First-principles data

Task: estimate the HLE17 result for AgAu3Al4O8 (space group Imm2).
Answer: calculated energy gap 1.3 eV

Task: estimate the r2SCAN result for IrPtCo6Si4 (space group Pm) ((001)-plane biaxial strain: +1%, cell clamped out of plane).
Answer: near-Fermi-level density of states (DOS, window half-width ≈ 0.4 eV) 0.552 states/eV per atom, spin polarization ratio near the Fermi energy -35.97 % and maximum local spin moment 1.292 μB

Q: What does r2SCAN give for AlB2-type NbB2 (space group P6/mmm) (+3% shear strain between [11-20] and [0001])?
A: The near-Fermi-level density of states (DOS, window half-width ≈ 0.2 eV) is 0.336 states/eV per atom, the ⟨v_F⟩ is 8.393 10⁵ m/s, the E(ε) − E(0) is 6.005 meV per atom and the τ is 6.886 GPa.

Q: What does r²SCAN+rVV10 give for ordered GaGeTe0.75S0.25 (space group Pm) (remark: doubtful: it includes the strain energy of another functional's geometry)?
A: The E_form is -0.3 eV per atom.

Task: estimate the r2SCAN result for YNbIr2Sb2 (space group Pmn2_1).
Answer: cell volume per atom 22 Å³ per atom

Task: estimate the r2SCAN result for Cs2H4AsPO8 (space group C2).
Answer: lattice parameter along the a axis 11.01 Å, lattice constant b 7.795 Å, cell length c 7.929 Å, mass density 3.410 g/cc, average nearest-neighbour interatomic distance 1.471 Å and β angle of the conventional unit cell 133.9 °

Task: estimate the AM05 result for 2H-Si.
Answer: cell volume per atom 20 Å³ per atom
Measurements on Si (Fd-3m) find a volume of 20.02 Å³/atom (298 K, diffraction).

Task: estimate the r2SCAN result for Pt6Mn5Fe (space group C2/m) (remark: not the ground state).
Answer: cell volume per atom 15 Å³ per atom

Q: What does HSE06 give for MnH2 (space group I4/mmm) (remark: not the ground state)?
A: The near-Fermi-level density of states (DOS, window half-width ≈ 0.4 eV) is 0.181 states/eV per atom and the maximum local spin moment is 3.163 μB.

Q: What does MACE-MPA-0 (machine-learned potential) give for BaTi2AlO6 (space group Cm) (remark: without LO-TO splitting)?
A: The highest phonon wavenumber at q = 0 (without LO–TO splitting) is 734 cm^-1.

Task: estimate the rev-vdW-DF2 result for Ta2SiSeTe (space group P3m1) (+2% [1-100] uniaxial strain).
Answer: cell volume per atom 22 Å³ per atom

Task: estimate the r2SCAN result for Pd2BiTe (space group P-6m2).
Answer: lattice parameter along the a axis 4.247 Å, cell length c 5.687 Å, mass density 10.27 g/cc, average nearest-neighbour interatomic distance 2.833 Å, shortest center-to-vertex distance in the Te coordination polyhedron 2.831 Å and maximum distance from Te to its first-shell neighbors 2.831 Å

Task: estimate the PBEsol result for ordered Zr0.5Ti0.5PdSi (space group R3m) ((11-20) biaxial strain, ε = +0.8%) (remark: doubtful).
Answer: average electron effective mass 0.94 mₑ

Task: estimate the MACE-MPA-0 (machine-learned potential) result for CrN (space group P6_3/mmc) (-3% [1-100] uniaxial strain).
Answer: E(ε) − E(0) 6.968 meV per atom and σ_uniaxial (tensile > 0) -10.00 GPa

Q: What does HSE06 give for Ti2CoSb (space group P2_1/m)?
A: The E_form is -0.3 eV per atom.

Task: estimate the r2SCAN result for Be2SnGeAs4 (space group I-4) (remark: doubtful).
Answer: average electron effective mass 0.32 mₑ

Q: What does PBEsol give for L12-ordered Fe3Pt (ε = +4.5% along [110], all other strain components zero) (remark: doubtful: the cells may differ in a second way, such as a distortion that only some of them made, so their differences needn't come from the stated change)?
A: The near-Fermi-level density of states (DOS, window half-width ≈ 0.2 eV) is 1.052 states/eV per atom.

Q: What does EV93 give for CH7P7O4 (space group Pc)?
A: The calculated E_g^dir is 1.378 eV.

Task: estimate the AM05 result for Li2MnSiSe4 (space group I-42m).
Answer: total magnetic moment per atom 0.6 μB per atom

Q: What does PBEsol give for Sc4Ag2MgAl (space group R-3m)?
A: The E_form is -0.2 eV per atom.

Q: What does HSE06+D3(BJ) give for Bi3S4 (space group R-3m) ((0001) biaxial strain, ε = -0.8%)?
A: The near-Fermi-level density of states (DOS, window half-width ≈ 0.2 eV) is 0.299 states/eV per atom, the E(ε) − E(0) is 1.007 meV per atom and the mean in-plane normal stress in the tension-positive convention is -0.859 GPa.

Task: estimate the r2SCAN result for CoPd2Ni9 (space group I4/mmm) (ordering with I4/mmm symmetry, 56% of pairs unlike).
Answer: near-Fermi-level density of states (DOS, window half-width ≈ 0.4 eV) 1.035 states/eV per atom, spin polarization ratio near the Fermi energy -73.19 %, maximum local spin moment 1.979 μB and relative energy vs. P4/mmm ordering 5.065 meV per atom

Q: What does r²SCAN+D3(BJ) give for PtSSe (space group R-3m) (ordering with R-3m symmetry, 38% of pairs unlike)?
A: The mass density is 8.281 g/cc, the average nearest-neighbour interatomic distance is 2.438 Å, the lattice parameter along the a axis is 3.622 Å and the cell length c is 64.83 Å.

Task: estimate the rVV10 result for HfPtS2Se2 (space group Cm) (on the lattice of HfSnS2Se2).
Answer: B_0 16 GPa

Task: estimate the PBEsol+D3(BJ) result for ordered Ga0.5Al0.5P0.25As0.75 (space group P3m1) (-1% [0001] uniaxial strain).
Answer: cell volume per atom 22 Å³ per atom

Task: estimate the PBEsol result for FePd4Ni4 (space group I4/mmm) ((110) biaxial strain, ε = -3%).
Answer: total magnetic moment per atom 0.8 μB per atom

Q: What does r2SCAN give for Hf4NbC4 (space group I4/m) ((001)-plane biaxial strain: -3%, cell clamped out of plane)?
A: The near-Fermi-level density of states (DOS, window half-width ≈ 0.2 eV) is 0.433 states/eV per atom, the E(ε) − E(0) is 42.95 meV per atom and the mean in-plane normal stress in the tension-positive convention is -18.16 GPa.

Task: estimate the r²SCAN+D3(BJ) result for C5H4N2O2 (space group P2_1/m) (at 1 GPa).
Answer: cell volume per atom 9 Å³ per atom
In experiments on C5H4N2O2 (P21/m) at ambient pressure, the volume is 10.17 Å³/atom (293 K, diffraction).

Q: What does PBEsol give for Au2GaBSe4 (space group Ama2)?
A: The mass density is 7.550 g/cc, the average nearest-neighbour interatomic distance is 2.237 Å, the lattice parameter along the a axis is 8.056 Å, the lattice constant b is 8.042 Å, the cell length c is 10.73 Å and the average Au-site bond length (4 nearest neighbors) is 2.569 Å.

Task: estimate the PET-MAD-S 1.6 (machine-learned potential) result for CdSn2As2 (space group R-3m) (remark: without LO-TO splitting).
Answer: highest phonon wavenumber at q = 0 (without LO–TO splitting) 179 cm^-1

Task: estimate the PBEsol result for HfMnRhFe (space group P4_222).
Answer: cell volume per atom 14 Å³ per atom

Q: What does SevenNet-l3i5 (machine-learned potential) give for Ca2Ag2PbSn3 (space group Cm) (at 0.5 GPa)?
A: The B_0 is 48 GPa.